We ran PBE on rocksalt ThS and found that its V/N is 23.4 A^3/atom. Experiment gives it a volume of 22.80 Å³/atom (diffraction).

We ran r2SCAN on B6P (R-3m) and found that its V/N is 8.7 A^3/atom.

We ran SCAN on hexagonal Nb4AlC3 (P6_3/mmc, no. 194) and found that its orientation-averaged shear modulus G is 154 GPa, its polycrystalline elastic modulus E is 376 GPa, its isotropic transverse contraction ratio is 0.223, its C11 is 446 GPa, its C12 is 130 GPa and its C13 is 134 GPa. Experimentally, it has a shear modulus of 127 GPa, a Young's modulus of 306 GPa (413 MAX phase) and a Poisson's ratio of 0.2 (413 MAX phase).

We ran r2SCAN+rVV10 with independent particles and G0W0's gap on rhombohedral Bi2Te3 (on the r2SCAN+rVV10 structure) (remark: at long wavelengths) and found that its n is 4.94 and its birefringence magnitude is 0.233. Experiment gives it a refractive index of 9.2 (single crystal, at 11000 nm, 118 K, infrared).